| crystal | system | functional | result | experimental value |
|---|---|---|---|---|
| STAS (Al3O14Si2Sr3Ta) | - | SevenNet-l3i5+D3(BJ) (machine-learned potential) | C44 59.15 GPa; Hill-averaged Poisson ratio 0.286; isotropic aggregate VP 6.179 km/s; transverse acoustic velocity vT in polycrystalline form 3.384 km/s; Debye temperature from elastic constants 479.3 K | - |
| tetragonal perovskite BaO3Ti | +1.5% biaxial strain in the (100) plane | LAK | average volume per atom 13.8 Å³ per atom | unstrained BaO3Ti (P4mm): volume = 12.86 Å³/atom (diffraction) |